Computed values

DFT (PBE) predicts that Pb_Sb (6-fold site) in a sheet of Bi2Sb2S3Te3 (site fraction 1/4) (remark: doubtful) has a work function of 6.04 eV. AM05 gives a (001) film of CuAuSn intermetallic (~13 Å thick, outermost Sn replaced by In) a work function of 4.09 eV. DFT (r2SCAN) gives C40 TaGe2 (0001) (t_film = 11.3 Å) a work function of 4.43 eV. DFT (LDA) predicts that a sheet of SnCuO2 (space group P4mm) (1 layer) (remark: doubtful) has a work function of 5.25 eV. When NbN (phase not stated) is measured, the work function is 3.92 eV. DFT (PBEsol) predicts that δ′-NbN (10-10) (space group P63/mmc) (t_film = 10.2 Å) has a work function of 3.73 eV. rev-vdW-DF2 gives the (001) surface plane of NaHg intermetallic (space group Cmcm) (t_film = 10.7 Å) a work function of 3.03 eV. DFT (LDA) predicts that a (11-20) film of HfSe (hafnium selenide) (film thickness ~9 Å) has a work function of 3.87 eV. DFT (PBEsol) gives the (100) surface plane of HfZrO4 (hafnium zirconium oxide) (space group Cmmm) (t_film = 3.4 Å) a work function of 5.85 eV. DFT (r2SCAN) gives the (010) surface plane of WTiO4 (tungsten titanium oxide) (space group Cmmm) (t_film = 6.9 Å) a work function of 5.11 eV. DFT (PBE) predicts that the (001) surface plane of IrPd2NiGe2 (iridium palladium nickel germanide) (space group P-4m2) (t_film = 6.4 Å) has a work function of 4.62 eV. DFT (PBEsol) predicts that a (110) film of RuNiAl2 (about 10 Å thick, with Cu for the outermost Al) has a work function of 4.97 eV. DFT (PBEsol) predicts that the (010) surface plane of TiTaAl4 intermetallic (space group Amm2) (t_film = 3.9 Å) has a work function of 4.25 eV. DFT (PBEsol) gives the (001) surface of C54 TiGe2 (space group Fddd) (8.7 Å film) a work function of 4.05 eV. As measured, TaSi2 (P6422) has a work function of 4.75 eV. DFT (PBEsol) predicts that the (001) surface plane of TaSi2 (tantalum silicide) (space group I4/mmm) (t_film = 16.3 Å) has a work function of 4.19 eV. In the lab, the (001) surface of TaC (Fm-3m) shows a work function of 4.3 eV ((001) face, experiment quoted from Aizawa). DFT (PBE) predicts that rock-salt TaC (001) (space group Fm-3m) (t_film = 11.2 Å) has a work function of 3.60 eV. r2SCAN+rVV10 predicts that the (100) surface plane of Pt2InAs (platinum indium arsenide) (space group Pmn21) (t_film = 5.5 Å) has a work function of 4.81 eV. DFT (PBEsol) predicts that a (001) film of In (about 7 Å thick, with Sb for the outermost In) has a work function of 4.63 eV. DFT (LDA) gives a sheet of HfSeTe (space group P-3m1) (1 layer) a work function of 5.00 eV. hybrid DFT (HSE06) predicts that a (110) film of Mg2Si (about 11 Å thick, with Be for the outermost Mg) (remark: doubtful: the step to a band edge, which was taken from another method's bands, may not hold here) has a work function of 5.09 eV. WC predicts that the (100) surface plane of ZrTa2 intermetallic (space group I4/mmm) (t_film = 6.7 Å) has a work function of 3.13 eV. rSCAN predicts that a sheet of TaSnS4 (tantalum tin sulfide) (remark: doubtful) has a work function of 5.60 eV. RPBE gives the (010) surface plane of CoCuGaAs (cobalt copper gallium arsenide) (space group Pmn21) (t_film = 5.8 Å) a work function of 4.32 eV. DFT (PBEsol) predicts that the (10-10) surface plane of NiPt intermetallic (space group R-3m) (t_film = 4.6 Å) has a work function of 5.36 eV. PBEsol+D3 predicts that Cl substituting for S in a sheet of SnS2 (1 in 24) has a work function of 5.36 eV.